When CuNi (P-6m2) is calculated with r2SCAN (remark: doubtful), the density of states within about 0.2 eV of the Fermi level is 0.796 states/eV per atom, the spin polarisation near the Fermi level is -53.86 % and the largest spin moment on one atom is 0.474 μB.
We ran BLYP on Al$_{2}$Ru (Fm$\bar{3}$m) and found that its density of states within about 0.2 eV of the Fermi level is 0.447 states/eV per atom and its mean Fermi velocity is 7.191 10⁵ m/s.
When rock-salt MgS (Fm$\bar{3}$m) ((001) plane strained biaxially by +2%) is calculated with LDA (remark: without LO-TO splitting), the top optical phonon is 284 cm-1. Experiment gives unstrained MgS (Fm-3m) a highest zone-centre phonon of 240 cm⁻¹ (infrared spectroscopy).
When Ta$_{2}$W$_{2}$Mo (I4mm) is calculated with PET-OMat-S (machine-learned potential), the volume is 17 Å³/atom.